Compound, Symmetry, Case, Method, Remark, Result, observed
ordered In0.4Ga0.2Al0.4As, Imm2, -, LDA, -, CBM effective mass 0.04 m_0, -
hercynite (FeAl2O4), -, +0.75% (001) biaxial strain, PBEsol, "doubtful: the average over energy may be far from the value at the Fermi level itself, and can even change the other way", density of states within about 0.4 eV of the Fermi energy 0.395 states/eV per atom, -
cubic TiC, -, -, rSCAN, -, atomic volume 10 A^3/atom, volume = 10.13 Å³/atom (diffraction)
HgGa2S4, P1, -, PBEsol, -, energy per atom referenced to the I-4 atomic arrangement 35.71 meV per atom, -
Ga6P5As, C222, -, HSE06@PBE, -, theoretical Eg 2.1 eV, -
Hf2Ni3Si, P63/mmc, -, PBE, -, atomic volume 14 A^3/atom, -
ordered Ge0.5Si0.5O2, C2, "C2 ordering, 75% unlike pairs", PBE, -, theoretical Eg 4.3 eV, -
GeCrTe3, -, freestanding sheet, PBE, -, VBM depth below vacuum 4.8 eV, -
hexagonal CsMgCl3, -, -, HSE03, -, theoretical Eg 6.2 eV, band gap = 8.5 eV
hexagonal GaN, -, "ε_[1-100] = +1.2%, uniaxial", PET-OMAD-S (machine-learned potential), -, atomic volume 11 A^3/atom, unstrained GaN (P63mc): volume = 11.52 Å³/atom (diffraction)
Al2Ti, Fm-3m, -, PBE, -, bulk modulus B0 71 GPa, -
HfNbSn2O8, P-4m2, -, PBE, -, atomic volume 12 A^3/atom, -
HfZrO4, I41/a, -, PBE, -, formation enthalpy -3.4 eV/atom, -
ordered In0.5Al0.5As0.5Sb0.5, R3m, -, PBE+D3(BJ), -, softest optical mode frequency at q = 0 (negative if unstable) 44.05 cm⁻¹, -
ZnAl6SiN8, Pm, +1.5% (010) biaxial strain, PBE, -, strain energy 5.737 meV per atom; mean in-plane normal stress in the tension-positive convention 5.717 GPa, -
ordered Si0.5Ge0.5, C2/m, -0.75% (100) biaxial strain, PBE, -, cell length a 13.18 Å; unit cell dimension b 3.940 Å; c lattice constant 11.14 Å; volumetric mass density 3.829 g/cc; ⟨dNN⟩ 2.395 Å; shortest Si–neighbor distance in the first coordination shell 2.364 Å, -
Ni2AuSn, Fm-3m, -, PET-OMat-S (machine-learned potential), -, atomic volume 15 A^3/atom, -
ScGaO3, R3c, -, GW (G₀W₀@PBEsol), -, theoretical Eg 5.6 eV, -
Ba2Hf7Se16, R-3, -, PBEsol, -, theoretical Eg 1.1 eV, -
ordered HfSeTe0.25S0.75, -, freestanding sheet, PBEsol, -, ⟨dNN⟩ 2.593 Å; thickness between the outermost atoms 3.491 Å; cell length a 7.368 Å; average distance from the Hf site to its 6 nearest neighbors 2.633 Å, -
La2BiAlO6, R-3, -, PBE, -, volumetric mass density 7.156 g/cc; ⟨dNN⟩ 2.084 Å; cell length a 5.958 Å; c lattice constant 13.81 Å; average distance from the Bi site to its 6 nearest neighbors 2.374 Å, -
ordered Mg0.5Zn0.5Se, Cm, "ε_[001] = -2.4%, uniaxial", PBEsol, -, cell length a 15.08 Å; unit cell dimension b 4.129 Å; c lattice constant 6.938 Å; volumetric mass density 4.273 g/cc; ⟨dNN⟩ 2.468 Å; shortest Mg–neighbor distance in the first coordination shell 2.531 Å, -
La5YO9, R3, -, LAK, doubtful: it includes the strain energy of another functional's geometry, formation enthalpy -3.8 eV/atom, -
MnFe2Al, R-3m, -2% biaxial strain in the (11-20) plane, SevenNet-l3i5+D3(BJ) (machine-learned potential), -, atomic volume 11 A^3/atom, -